First-principles data

Task: estimate the AM05 result for trigonal AuCu5Sn6 (space group P-3m1, No. 164) (uniaxial strain ∥ [0001]: -1.5%).
Answer: V/N 19.0 Å^3/atom

Q: What does SevenNet-0 (machine-learned potential) give for VCo2NiSi2 (space group Pmc21) (+0.8% biaxial strain in the (001) plane)?
A: The V/N is 11.7 Å^3/atom.

Q: What does Stillinger-Weber (force field) give for tetragonal Zn2TeSe (space group P-4m2, No. 115) (biaxial ε_∥ = -0.5%, (100) plane)?
A: The V/N is 25.5 Å^3/atom.

Task: estimate the DFT-PBEsol result for monoclinic Cs3BrI2 (space group C2/m, No. 12) (biaxial ε_∥ = +1%, (010) plane).
Answer: V/N 44.0 Å^3/atom

Q: What does PET-MAD-S 1.6 (machine-learned potential) give for monoclinic Si2GeO6 (space group C2, No. 5) (biaxial ε_∥ = +1.5%, (001) plane)?
A: The V/N is 13.3 Å^3/atom.

Q: What does EAM (force field) give for trigonal TiTa3Co8 (space group P3m1, No. 156)?
A: The V/N is 13.0 Å^3/atom.

Task: estimate the optB86b-vdW result for hexagonal TaNb3N4 (space group P-6m2, No. 187).
Answer: V/N 11.0 Å^3/atom

Task: estimate the MACE-MPA-0 (machine-learned potential) result for cubic CrH2 (chromium dihydride) (space group Fm-3m, No. 225) (remark: not the ground state).
Answer: V/N 5.8 Å^3/atom

Experimentally, SnO (P4/nmm) has a volume of 17.46 Å³/atom (diffraction).
Task: estimate the DFT (LDA) result for α-stannous oxide (space group P4/nmm, No. 129).
Answer: V/N 16.9 Å^3/atom

Task: estimate the CHGNet 0.3.0 (machine-learned potential) result for HfTi2NbO8 (space group Cmmm).
Answer: V/N 11.6 Å^3/atom

As measured, CuAlO2 (R-3m) at ambient pressure has a volume of 10.04 Å³/atom (diffraction).
Task: estimate the PBEsol+U result for trigonal CuAlO2 (cuprous aluminate) (space group P3m1, No. 156) (under an applied pressure of 4 GPa).
Answer: V/N 10.6 Å^3/atom

As measured, YZn (Pm-3m) at ambient pressure has a volume of 22.90 Å³/atom (diffraction).
Q: What does DFT-PBE give for CsCl-type YZn (under an applied pressure of 6 GPa)?
A: The V/N is 21.0 Å^3/atom.

When TiAu (Pm-3m) is measured, the volume is 17.23 Å³/atom (diffraction).
Q: What does MACE-MPA-0 (machine-learned potential) give for B2 TiAu (space group Pm-3m)?
A: The V/N is 17.5 Å^3/atom.

Q: What does DFT (LDA) give for Mg3NiO4 (space group Pm-3m) (remark: not the ground state)?
A: The V/N is 8.8 Å^3/atom.

Q: What does DFT-PBEsol give for rhombohedral SnGe3Si12 (space group R3m, No. 160) (biaxial ε_∥ = +0.75%, (0001) plane)?
A: The V/N is 21.5 Å^3/atom.

Task: estimate the PET-MAD-S 1.6 (machine-learned potential) result for hexagonal Li9Sn4 (space group P63/mmc, No. 194) (biaxial ε_∥ = +0.8%, (0001) plane).
Answer: V/N 19.2 Å^3/atom